DFT results

half-Heusler MnNiSb [F-43m]
functional: r2SCAN+D3
unit cell dimension a: 5.858 Å
experiment: a = 5.925 Å (C1b half-Heusler)

AuBe5-type ZrNi5
functional: DFT (r2SCAN)
atomization energy per atom: 5.13 eV atom⁻¹

Pd3P2S8 [P-3m1]
functional: AM05
volume per atom: 25.5 A^3/atom
experiment: volume 22.54 Å³/atom (diffraction)

Cs2Ag2TiS4 [P4_2/mcm]
functional: HSE06+D3
volume per atom: 26.2 A^3/atom
experiment: volume 27.35 Å³/atom (153 K, diffraction)

HoRh2 [Fd-3m]
functional: B3LYP
volume per atom: 17.9 A^3/atom
experiment: volume 17.06 Å³/atom (diffraction)

rock-salt lithium bromide
functional: RPBE
aggregate shear modulus: 13.0 GPa
polycrystalline elastic modulus E: 32.6 GPa
Poisson's ratio of a randomly oriented polycrystal: 0.253
elastic tensor component C11: 32.7 GPa
elastic tensor component C12: 16.7 GPa
elastic tensor component C13: 16.7 GPa
experiment: shear modulus 15.06 GPa (rock salt, 295 K, Hill average of single-crystal elastic constants, ultrasonic pulse), Young's modulus 37.67 GPa (NaCl structure, polycrystal, 298 K, Voigt-Reuss-Hill average of single-crystal constants, from single-crystal elastic constants), Poisson's ratio 0.253 (rock salt, 295 K, Hill average of single-crystal elastic constants, ultrasonic pulse), C11 39.4 GPa (single crystal, 298 K), C12 18.7 GPa (rocksalt)

tetragonal dimanganese antimonide [P4/nmm]
functional: rVV10
Mn spin magnetic moment ms: 3.16 Bohr magnetons
experiment: ordered moment 3.87 μB (Cu2Sb type, for Mn, M(II) site)

half-Heusler ZrCoSb [F-43m]
functional: PBE0
aggregate shear modulus: 91.7 GPa
polycrystalline elastic modulus E: 230 GPa
Poisson's ratio of a randomly oriented polycrystal: 0.252
elastic tensor component C11: 310 GPa
elastic tensor component C12: 77.0 GPa
elastic tensor component C13: 77.0 GPa
experiment: Young's modulus 201 GPa

Ag8SnSe6 [Pmn2_1]
functional: OFR2
volume per atom: 22.5 A^3/atom
experiment: volume 22.80 Å³/atom (diffraction)

Rb2CO3 (dirubidium carbonate) [P2_1/c]
functional: PBE0
calculated bandgap energy: 5.73 eV

Dy3Ga5O12 (DyGG) [Ia-3d]
functional: revPBE
enthalpy of formation: -2.37 eV atom⁻¹

A15 Cr3Ga
functional: LAK
remark: in its own antiferromagnetic order
total magnetic moment per atom: 0.00 Bohr magnetons per atom